DFT results

Li2ZnGe (#216); DFT-PBEsol; volume: 14.0 Å³ per atom; vs measured: volume = 14.28 Å³/atom (diffraction)
D03 Fe3Ga (Fm-3m); HSEsol; volume: 12.4 Å³ per atom; vs measured: Fe3Ga (Pm-3m): volume = 12.45 Å³/atom (diffraction)